Simulation summary

formula & space group & method & cell volume per atom [Å³/atom] & experimental value \\
\hline
BiSb5Te9 & Cm & PET-MAD-S 1.6+D3(BJ) (machine-learned potential) & 33.3 & - \\
pyrite-type rhodium ditelluride & - & r2SCAN & 22.9 & volume 22.27 Å³/atom (diffraction) \\